Compound; Symmetry; Case; Theory; Calculated E_gap [eV]; experimental value
BiSbSeTe2; -; atomically thin sheet; HSE06; 1.10; -
VNbCB; R3m; at the lattice parameters of VNbCN; BLYP; 0.00; -
Ga2AlPAs2; P3m1; -; GW (G0W0@PBE); 1.50; -
In2GaSb2Bi; Cm; -; revPBE+D3(BJ); 0.00; -
YAlO3; R-3c; at the lattice parameters of YCrO3; HSE06; 6.31; -
Fe6AlAsN2; I-42m; -; PBE; 0.00; -
Al2GeO5; Pnma; at the lattice parameters of Al2SiO5; PBEsol; 4.13; -
calcite-type AlBO3; -; -; PBE; 5.82; -
SrTi3O6; R32; -; PBEsol; 0.00; -
HfSiC2; R3m; -; GW (G0W0@PBE); 1.63; -
cubic PbTiO3; Pm-3m; -; r2SCAN+rVV10; 1.90; -
BaZnSe2; P3m1; external pressure of 0.5 GPa; HSE06@PBE; 1.34; -
ordered W0.5Mo0.5Se2; -; atomically thin sheet; HSE06@PBE; 2.00; -
ordered Mo0.75W0.25Se2; Pmm2; under biaxial strain of +1.5% in the (010) plane, other dimensions fixed; GFN1-xTB (tight binding); 0.91; -
ordered MoSe1.5Te0.5; P-3m1; -; HSE06@PBE; 0.83; MoSe1.5Te0.5 (alloy, P63/mmc): optical gap = 1.42 eV (1 layer, photoluminescence peak)
InAl3P2As2; Pmm2; under biaxial strain of +3% in the (010) plane, other dimensions fixed; mBJ; 1.97; -
Cs2PNO6; Pm; -1% biaxial strain in the (100) plane; WC; 3.00; -
ordered Hf0.5Ti0.5N; P4/mmm; at the lattice parameters of HfZrN2; PBEsol; 0.00; -
TiMoN2; P63/mmc; -1% biaxial strain in the (0001) plane; PBEsol; 0.00; -
LiVF3; R-3; -0.5% equibiaxial strain in (0001); WC; 2.08; -
Sc2O2Se; I4/mmm; -; GW (G0W0@PBE); 2.34; -
In4Te2SeS; P3m1; under biaxial strain of -3% in the (0001) plane, other dimensions fixed; PBE+D3(BJ); 0.29; -
HfSSe; P3m1; -; rev-vdW-DF2; 0.66; -
W2S3Se; -; sheet, +1% uniaxial strain along a shortest lattice vector; GFN1-xTB (tight binding); 2.07; -